In substituting for Au in AuBe [P213] (6.25% In) was studied in PBEsol, where its unit-cell edge length a equals 4.678 angstrom, its average distance from the dopant site to its 7 nearest neighbors equals 2.697 angstrom and its atomic volume change ΔΩ/Ω0 equals 1.301 %.
ZnZrO3 [R3c] was studied in PBEsol, where its unit-cell edge length a equals 5.289 angstrom, its c-axis lattice parameter equals 14.34 angstrom, its ρ_calc equals 5.870 g/cc, its ⟨dNN⟩ equals 2.008 angstrom and its shortest interatomic distance equals 1.998 angstrom.
Within PBEsol, a Mg substitutional on Al (Mg_Al) in AlO3Sc [R32] (25% Mg) is found to have a unit-cell edge length a of 5.114 angstrom, a c-axis lattice parameter of 13.68 angstrom, an average distance from the dopant site to its 6 nearest neighbors of 2.105 angstrom and an atomic volume change ΔΩ/Ω0 of 2.682 %.
Within PBEsol, Ge2IrRu [Pmn21] is found to have a unit-cell edge length a of 3.062 angstrom, a lattice constant b of 5.876 angstrom, a c-axis lattice parameter of 6.545 angstrom, a ρ_calc of 12.37 g/cc, a ⟨dNN⟩ of 2.480 angstrom and a shortest interatomic distance of 2.473 angstrom.
Au substituting for Cu in Cu [Fm-3m] (1 in 27) was studied in PBE, where its unit-cell edge length a equals 3.657 angstrom, its average distance from the dopant site to its 12 nearest neighbors equals 2.632 angstrom and its atomic volume change ΔΩ/Ω0 equals 2.082 %.
A Cd substitutional on Sc (Cd_Sc) (site 1 of 2) in ordered Sc0.75Al0.25N [R-3m] (16.7% Cd) was studied in PBE, where its unit-cell edge length a equals 3.157 angstrom, its c-axis lattice parameter equals 30.80 angstrom, its average distance from the dopant site to its 6 nearest neighbors equals 2.419 angstrom and its atomic volume change ΔΩ/Ω0 equals 2.827 %.
A Zr substitutional on Ti (Zr_Ti) in beta-Cl3Ti [P63/mcm] (25% Zr) was studied in PBE+D3(BJ), where its unit-cell edge length a equals 6.224 angstrom, its c-axis lattice parameter equals 5.750 angstrom, its average distance from the dopant site to its 6 nearest neighbors equals 2.504 angstrom and its atomic volume change ΔΩ/Ω0 equals 3.362 %.
Within PBEsol, ordered Ba0.5Sr0.5Cl2 [P4/mmm] is found to have a unit-cell edge length a of 4.995 angstrom and a c-axis lattice parameter of 7.111 angstrom.
Within r²SCAN, a Se substitutional on Br (Se_Br) in BrCdS2Sb [C2/m] (25% Se) is found to have a unit-cell edge length a of 12.96 angstrom, a lattice constant b of 3.941 angstrom, a c-axis lattice parameter of 9.874 angstrom, an average distance from the dopant site to its 2 nearest neighbors of 2.703 angstrom and an atomic volume change ΔΩ/Ω0 of -0.226 %.
Within PBEsol, a Ga substitutional on Al (Ga_Al) in Al3Rh [Pm-3m] (1 in 24) is found to have a unit-cell edge length a of 3.841 angstrom, an average distance from the dopant site to its 12 nearest neighbors of 2.723 angstrom and an atomic volume change ΔΩ/Ω0 of 0.011 %.
Within PBE, an Au substitutional on Ga (Au_Ga) in GaIn2PbSr2 [P3m1] (1 in 4) is found to have a unit-cell edge length a of 5.030 angstrom, a c-axis lattice parameter of 8.338 angstrom, an average distance from the dopant site to its 3 nearest neighbors of 2.895 angstrom and an atomic volume change ΔΩ/Ω0 of -3.646 %.
A F substitutional on O (F_O) (next to 3 Mg and 3 Zn) in Mg2O3Zn [P-3m1] (under +3% of biaxial strain in the (0001) plane ({111} on the underlying cubic axes), 1 in 12) was studied in PBEsol, where its unit-cell edge length a equals 3.086 angstrom, its c-axis lattice parameter equals 7.345 angstrom, its average distance from the dopant site to its 6 nearest neighbors equals 2.264 angstrom and its atomic volume change ΔΩ/Ω0 equals 2.104 %.
Within PBE, an As substitutional on Ge (As_Ge) in GeSiW [Pmmn] (1 in 8) is found to have a unit-cell edge length a of 3.284 angstrom, a lattice constant b of 8.081 angstrom, a c-axis lattice parameter of 6.599 angstrom, an average distance from the dopant site to its 10 nearest neighbors of 2.722 angstrom and an atomic volume change ΔΩ/Ω0 of 0.316 %.
CGe2Si2Sn [Imm2] was studied in LDA, where its unit-cell edge length a equals 3.765 angstrom, its lattice constant b equals 11.13 angstrom, its c-axis lattice parameter equals 5.322 angstrom, its ρ_calc equals 4.946 g/cc, its ⟨dNN⟩ equals 2.100 angstrom and its shortest interatomic distance equals 1.874 angstrom.
Within rVV10, CrO6W [Pm] (remark: doubtful) is found to have a unit-cell edge length a of 3.928 angstrom, a lattice constant b of 3.614 angstrom, a c-axis lattice parameter of 7.133 angstrom, a ρ_calc of 5.592 g/cc, a ⟨dNN⟩ of 1.728 angstrom and an average distance from Cr to its 5 nearest neighbors of 1.864 angstrom.
Within PBE+D3(BJ), ClHf2PS2 [Pm] is found to have a unit-cell edge length a of 5.742 angstrom, a lattice constant b of 3.631 angstrom, a c-axis lattice parameter of 6.310 angstrom, a ρ_calc of 6.154 g/cc, a ⟨dNN⟩ of 2.531 angstrom and a conventional-cell β of 90.50 degrees.
A Ge substitutional on Sb (Ge_Sb) (site 2 of 2) in Al3AsSb2 [P3m1] (12.5% Ge) was studied in PBEsol, where its unit-cell edge length a equals 4.197 angstrom, its c-axis lattice parameter equals 10.41 angstrom, its average distance from the dopant site to its 4 nearest neighbors equals 2.459 angstrom and its atomic volume change ΔΩ/Ω0 equals -1.912 %.
NbO4W [Cmmm] was studied in PBEsol, where its unit-cell edge length a equals 6.977 angstrom, its lattice constant b equals 7.038 angstrom, its c-axis lattice parameter equals 2.762 angstrom, its ρ_calc equals 8.344 g/cc, its ⟨dNN⟩ equals 1.990 angstrom and its shortest interatomic distance equals 1.950 angstrom.
AlGaInSb3 [P3m1] was studied in PBEsol, where its unit-cell edge length a equals 4.430 angstrom, its c-axis lattice parameter equals 10.88 angstrom, its ρ_calc equals 5.181 g/cc, its ⟨dNN⟩ equals 2.684 angstrom and its shortest interatomic distance equals 2.659 angstrom.
Within PBEsol, a N substitutional on C (N_C) (site 2 of 3) in 6H-CSi [P63mc] (16.7% N) is found to have a unit-cell edge length a of 3.082 angstrom, a c-axis lattice parameter of 14.94 angstrom, an average distance from the dopant site to its 4 nearest neighbors of 1.874 angstrom and an atomic volume change ΔΩ/Ω0 of -1.478 %.
BaCCd2Se [P3m1] (under -1% of biaxial strain in the (0001) plane (on the ordered crystal's own axes)) was studied in PBE, where its unit-cell edge length a equals 4.233 angstrom and its c-axis lattice parameter equals 7.784 angstrom.
Within PBEsol, an Al substitutional on Ni (Al_Ni) (next to 8 Ni and 4 Si) in ordered Ni3Ge0.5Si0.5 [P4/mmm] (8.33% Al) is found to have a unit-cell edge length a of 3.567 angstrom, a c-axis lattice parameter of 6.852 angstrom, an average distance from the dopant site to its 12 nearest neighbors of 2.465 angstrom and an atomic volume change ΔΩ/Ω0 of 2.326 %.
Within PBE+D3(BJ), gray As [R-3m] is found to have a unit-cell edge length a of 3.787 angstrom and a c-axis lattice parameter of 10.10 angstrom. In experiments on As (R-3m), a = 3.77, c = 10.56 Å (A7).
Within PBEsol, a Zr substitutional on Hf (Zr_Hf) in ordered Hf0.2Ti0.8N [I4/m] (16.7% Zr) is found to have a unit-cell edge length a of 6.762 angstrom, a c-axis lattice parameter of 4.282 angstrom, an average distance from the dopant site to its 6 nearest neighbors of 2.183 angstrom and an atomic volume change ΔΩ/Ω0 of 0.096 %.
Within PBEsol, ordered Ge0.625Si0.375 [Cm] is found to have a unit-cell edge length a of 13.10 angstrom, a lattice constant b of 3.951 angstrom and a c-axis lattice parameter of 6.842 angstrom.
An As substitutional on Sn (As_Sn) in A15 Nb3Sn [Pm-3n] (1 in 8) was studied in r²SCAN, where its unit-cell edge length a equals 5.280 angstrom, its average distance from the dopant site to its 12 nearest neighbors equals 2.877 angstrom and its atomic volume change ΔΩ/Ω0 equals -1.201 %.
Within PBE+D3(BJ), an As substitutional on Se (As_Se) (3-fold site) in rhombohedral Bi2Se3 [R-3m] (4.76% As) is found to have a unit-cell edge length a of 4.129 angstrom, a c-axis lattice parameter of 28.31 angstrom, an average distance from the dopant site to its 3 nearest neighbors of 2.830 angstrom and an atomic volume change ΔΩ/Ω0 of -0.829 %.
Within PBEsol, orthorhombic NaO4Cl [Cmcm] is found to have a unit-cell edge length a of 7.086 angstrom, a lattice constant b of 6.425 angstrom and a c-axis lattice parameter of 7.107 angstrom. When NaO4Cl (Cmcm) is measured, a = 7.085, b = 6.526, c = 7.048 Å (diffraction, on the paper's own axes).
Within PBE, a Ge substitutional on Al (Ge_Al) in ordered AlAs0.5P0.5 [P-4m2] (1 in 16) is found to have a unit-cell edge length a of 3.979 angstrom, a c-axis lattice parameter of 5.624 angstrom, an average distance from the dopant site to its 4 nearest neighbors of 2.500 angstrom and an atomic volume change ΔΩ/Ω0 of 0.504 %.
ordered W0.75Mo0.25O3 [P4mm] was studied in PBEsol, where its unit-cell edge length a equals 5.321 angstrom and its c-axis lattice parameter equals 7.876 angstrom.
Within PBE, a Sn substitutional on Ga (Sn_Ga) in Al2GaInO6 [R3] (1 in 4) is found to have a unit-cell edge length a of 5.121 angstrom, a c-axis lattice parameter of 13.52 angstrom, an average distance from the dopant site to its 6 nearest neighbors of 2.174 angstrom and an atomic volume change ΔΩ/Ω0 of 2.226 %.
Within PBE+D3(BJ), an O substitutional on N (O_N) in Al2NP [R3m] (12.5% O) is found to have a unit-cell edge length a of 3.468 angstrom, a c-axis lattice parameter of 17.29 angstrom and an atomic volume change ΔΩ/Ω0 of 0.876 %.